Calculated properties

[rSCAN] anatase TiO2 (I41/amd), at 9 GPa: calculated smallest valence-to-conduction band gap at the same k-point = 2.901 eV; vs measured: TiO2 (anatase, I41/amd) at ambient pressure: smallest direct gap = 3.5 eV
[optB86b-vdW] CuPH4 (Cmmm), at 4 GPa: DOS at the Fermi level = 0.144 states/eV per atom
[DFT (r2SCAN)] full-Heusler NbFe2Al (Fm-3m): B0 = 229 GPa
[WC] rhombohedral Al4C3 (R-3m), +2.4% biaxial strain in the (11-20) plane (remark: doubtful): me* = 0.35 m₀
[PBE+U] orthorhombic Ni2V4O9F3 (Amm2): volume = 10.9 A^3/atom
[DFT (PBEsol)] tetragonal LiKTe (P4/nmm), +3% equibiaxial strain in (001): strain along the (001) plane normal = -2.574 %
[MACE-MPA-0 (machine-learned potential)] delta3-MoN, uniaxial [0001] strain of -1.5%: volume = 9.9 A^3/atom; vs measured: unstrained MoN (P63mc): volume = 10.01 Å³/atom (diffraction)
[DFT (PBE)] orthorhombic Mo3WTa2 (Amm2), under +2.25% shear between [001] and [100]: calculated Eg = 0.00 eV
[PET-OMat-S (machine-learned potential)] 3R-InCuO2: lowest zone-center optical phonon frequency (negative if imaginary) = 126.3 cm-1
[DFT (PBEsol)] MgAg6Cl8 (Fm-3m), -0.8% biaxial strain in the (110) plane: energy relative to the unstrained structure = 0.366 meV per atom, direction-averaged in-plane stress σip (positive for tension) = -0.333 GPa
[DFT (PBE)] cubic Cs (Im-3m): N(E) within ~0.2 eV of EF = 1.282 states/eV per atom, Fermi velocity averaged over the Fermi surface = 5.437 10⁵ m/s, elastic stiffness constant C11 = 2.18 GPa, elastic stiffness constant C12 = 1.89 GPa, elastic stiffness constant C44 = 1.41 GPa, shear modulus (VRH average) = 0.62 GPa; vs measured: C11 = 2.5 GPa (bcc, 298 K), C12 = 2.06 GPa (cubic, single crystal, 78 K), C44 = 1.48 GPa (bcc, single crystal, 78 K), shear modulus = 0.66 GPa (bcc)
[DFT (PBE)] monoclinic Zn3Cd3MgO7 (Cm), uniaxial [001] strain of -0.8%: d_max from Zn to its first coordination shell = 2.027 Å, average lateral strain = 0.252 %